First-principles data

[PET-MAD-S 1.6 (machine-learned potential)] Cu2ZnGeTeSe3 (No. 1): mean atomic volume = 23.1 A^3/atom
[MACE-MPA-0 (machine-learned potential)] SrNi2P2 (No. 139): mean atomic volume = 17.1 A^3/atom
[vdW-DF3-opt1] ordered Na0.5Li0.5S (No. 119): mean atomic volume = 25.2 A^3/atom
[SevenNet-0 (machine-learned potential)] Ti2In (No. 194): mean atomic volume = 18.5 A^3/atom
[PBEsol] Zr2Ru3NiGe3 (No. 38): mean atomic volume = 15.3 A^3/atom
[PET-OMat-S (machine-learned potential)] Fe12Ga3Ge (Imm2): mean atomic volume = 12.1 A^3/atom
[r2SCAN+D3(BJ)] vanadium diselenide (No. 12): mean atomic volume = 19.4 A^3/atom
[PBEsol] ordered Hf2.5Zr3.5FeNi (No. 5): mean atomic volume = 18.5 A^3/atom
[PBEsol] EuTl3 (No. 221): mean atomic volume = 26.9 A^3/atom; vs expt.: volume = 26.26 Å³/atom (diffraction)
[EAM (force field)] Ti5Au2Al (No. 139): mean atomic volume = 17.9 A^3/atom
[PBEsol] NaLi2AgIn2Ga2S8 (No. 5): mean atomic volume = 22.6 A^3/atom
[r2SCAN] Ti5Mo (No. 65): mean atomic volume = 16.9 A^3/atom
[PBEsol] ordered Al0.25In0.75N (No. 38): mean atomic volume = 14.7 A^3/atom
[PBEsol] La3Pt2Si4 (No. 12): mean atomic volume = 21.5 A^3/atom
[r2SCAN] SrNiCuSi (P-6m2): mean atomic volume = 18.9 A^3/atom
[rVV10] AgCoCl3 (No. 36) (remark: not the ground state): mean atomic volume = 23.9 A^3/atom
[PBEsol] In2Ga2NAs3 (No. 25): mean atomic volume = 21.8 A^3/atom
[MACE-MPA-0 (machine-learned potential)] Cu2CdGeS2Te2 (P1): mean atomic volume = 24.8 A^3/atom
[PBEsol] cobalt monogermanide (No. 62): mean atomic volume = 12.7 A^3/atom
[r2SCAN] SrMgTiPt2 (No. 119): mean atomic volume = 21.1 A^3/atom
[r2SCAN] Mg2PdIn (No. 123): mean atomic volume = 18.5 A^3/atom
[PET-OMat-S (machine-learned potential)] Cu2GeSeTe2 (No. 44): mean atomic volume = 25.7 A^3/atom
[HSE06+D3] Zr2TiSe6 (P-31m): mean atomic volume = 24.7 A^3/atom
[MACE-MPA-0 (machine-learned potential)] ordered RbLiZnTe0.5S1.5 (No. 5): mean atomic volume = 25.1 A^3/atom
[PET-OMAD-S (machine-learned potential)] Hf3TaPt4Si4 (No. 6): mean atomic volume = 15.5 A^3/atom
[PBEsol] CrFe4Al6 (Immm): mean atomic volume = 12.9 A^3/atom
[r2SCAN] Ga2Se5 (No. 87): mean atomic volume = 25.3 A^3/atom
[HSE06] Al2B4AsP3Sb2 (No. 8): mean atomic volume = 17.0 A^3/atom
[MACE-MPA-0 (machine-learned potential)] V3Nb2Cr2 (No. 12): mean atomic volume = 14.3 A^3/atom
[PET-OMat-S (machine-learned potential)] Cs2HgSnTe4 (No. 121): mean atomic volume = 42.3 A^3/atom
[SOGGA11] ScPO3 (R3m): mean atomic volume = 15.5 A^3/atom
[r2SCAN+D3(BJ)-ATM] CaZnO2 (Pnma): mean atomic volume = 11.8 A^3/atom